{"compound": "Ba2Pd3In4Sn", "space_group": "P-4m2", "method": "DFT-r2SCAN", "average volume per atom [Å³ per atom]": 26}
{"compound": "Sr2Cu2S3", "space_group": "C2/m", "method": "DFT-r2SCAN", "average volume per atom [Å³ per atom]": 21}
{"compound": "Pa2H5", "space_group": "Ibam", "method": "DFT-r2SCAN", "average volume per atom [Å³ per atom]": 10}
{"compound": "HfZrMoZn", "space_group": "P4mm", "method": "DFT-r2SCAN", "average volume per atom [Å³ per atom]": 18}
{"compound": "YCu3Pd4O12", "space_group": "Im-3", "method": "DFT-r2SCAN", "average volume per atom [Å³ per atom]": 10}
{"compound": "CsZnUTe3", "space_group": "Cmcm", "method": "r2SCAN+rVV10", "average volume per atom [Å³ per atom]": 37}
{"compound": "K2Ce2PuS6", "space_group": "C2/m", "method": "r2SCAN+rVV10", "average volume per atom [Å³ per atom]": 29}
{"compound": "La7Ni2Te2", "space_group": "Imm2", "method": "DFT-r2SCAN", "average volume per atom [Å³ per atom]": 31}
{"compound": "Sc3Zr", "space_group": "P63/mmc", "method": "DFT-r2SCAN", "average volume per atom [Å³ per atom]": 24}
{"compound": "Nb6RuIn", "space_group": "Pm-3", "method": "DFT-r2SCAN", "average volume per atom [Å³ per atom]": 18}
{"compound": "Sr2Ag2Sn", "space_group": "P4/mbm", "method": "DFT-r2SCAN", "average volume per atom [Å³ per atom]": 28}
{"compound": "La2Rh3Sn5", "space_group": "Ibam", "method": "DFT-r2SCAN", "average volume per atom [Å³ per atom]": 23, "experimental value": "volume = 22.12 Å³/atom (diffraction)"}
{"compound": "NaPuBe2H8", "space_group": "P-3", "method": "DFT-r2SCAN", "average volume per atom [Å³ per atom]": 11}
{"compound": "Mg2Ni6N", "space_group": "Fm-3m", "method": "DFT-r2SCAN", "average volume per atom [Å³ per atom]": 11}
{"compound": "LiMgPtSn", "space_group": "F-43m", "method": "DFT-r2SCAN", "average volume per atom [Å³ per atom]": 17, "experimental value": "volume = 16.36 Å³/atom (diffraction)"}
{"compound": "Cs3Al2Bi3", "space_group": "P21/m", "method": "r2SCAN+rVV10", "average volume per atom [Å³ per atom]": 39}
{"compound": "Ba4ZrSe6", "space_group": "R-3c", "method": "r2SCAN+rVV10", "average volume per atom [Å³ per atom]": 32}
{"compound": "FrHoCdSe3", "space_group": "Cmcm", "method": "r2SCAN+rVV10", "average volume per atom [Å³ per atom]": 31}
{"compound": "Cs2Bi2US6", "space_group": "C2/m", "method": "r2SCAN+rVV10", "average volume per atom [Å³ per atom]": 32}
{"compound": "Y2Sc2Sn2C", "space_group": "I4/mmm", "method": "DFT-r2SCAN", "average volume per atom [Å³ per atom]": 23}
{"compound": "C15H13NO7S", "space_group": "P-1", "method": "r2SCAN+rVV10", "average volume per atom [Å³ per atom]": 10}
{"compound": "Mn2Co4GaSi", "space_group": "R-3m", "method": "DFT-r2SCAN", "average volume per atom [Å³ per atom]": 11}
{"compound": "X1-neodymium monosilicate", "method": "DFT-r2SCAN", "average volume per atom [Å³ per atom]": 14}
{"compound": "KCuTe", "space_group": "P-6m2", "method": "r2SCAN+rVV10", "average volume per atom [Å³ per atom]": 28, "experimental value": "KCuTe (P63/mmc): volume = 28.57 Å³/atom (diffraction)"}
{"compound": "K4La3NpSe8", "space_group": "R-3m", "method": "r2SCAN+rVV10", "average volume per atom [Å³ per atom]": 31}
{"compound": "Sr6As2NS", "space_group": "P21/c", "method": "r2SCAN+rVV10", "average volume per atom [Å³ per atom]": 29}
{"compound": "YCuBi2", "space_group": "P4/nmm", "method": "r2SCAN+rVV10", "average volume per atom [Å³ per atom]": 24}
{"compound": "Ti6AuSb", "space_group": "Pm-3", "method": "DFT-r2SCAN", "average volume per atom [Å³ per atom]": 17}
{"compound": "Ta4FeZn", "space_group": "P4/mcc", "method": "DFT-r2SCAN", "average volume per atom [Å³ per atom]": 16}
{"compound": "FeRh4ZnIn2", "space_group": "P4/mmm", "method": "DFT-r2SCAN", "average volume per atom [Å³ per atom]": 15}
{"compound": "SrSc4Ni5", "space_group": "P4/mmm", "method": "DFT-r2SCAN", "average volume per atom [Å³ per atom]": 17}
{"compound": "GaSn", "space_group": "Pm-3m", "method": "DFT-r2SCAN", "average volume per atom [Å³ per atom]": 23}